Calculations on a neutral Ga-on-Al antisite (site 1 of 3) in GaAl3B2N6 (Cm) (36-atom cell) with DFT (LDA) yield a computed largest Eg near the Fermi energy of 4.027 eV and a computed energy separation between the highest filled and lowest empty states of 4.027 eV. Calculations on the (0 0 1) surface plane of diamond cubic silicon (H-terminated 15.0 Å slab) with AM05 (remark: doubtful) yield an electron affinity of 4.25 eV. Calculations on 2H-WSSe with HSE06@PBE yield a computed energy band gap of 1.23 eV. Experimentally, WSSe (P3m1) has an optical gap of 1.9 eV (film, 1 layer, 0 K, photoluminescence). With PET-OMat-S (machine-learned potential), we obtain for a 2D slab of GaIn4AlTe3Se3 a formation energy of -0.46 eV atom⁻¹. With HSE06+D3(BJ), we obtain for BiSbSTe2 (Cm, No. 8) a computed minimum direct band gap of 0.535 eV. Calculations on HfSiC2 (P6_3mc, No. 186) with HSE06@PBE yield a computed minimum direct band gap of 1.804 eV. With PET-OMat-S (machine-learned potential), we obtain for the (1 1 0) surface plane of ScCuSe2 (I-42d, No. 122) (4.0 Å thick film) a surface energy per unit area of 0.22 J/m^2. With HSE06@PBE, we obtain for the (1 0 0) surface plane of tetragonal rutile tin dioxide (7.2 Å thick film) a computed minimum direct band gap of 3.100 eV. Measurements on bulk SnO2 (rutile, P42/mnm) find a band gap of 3.5 eV.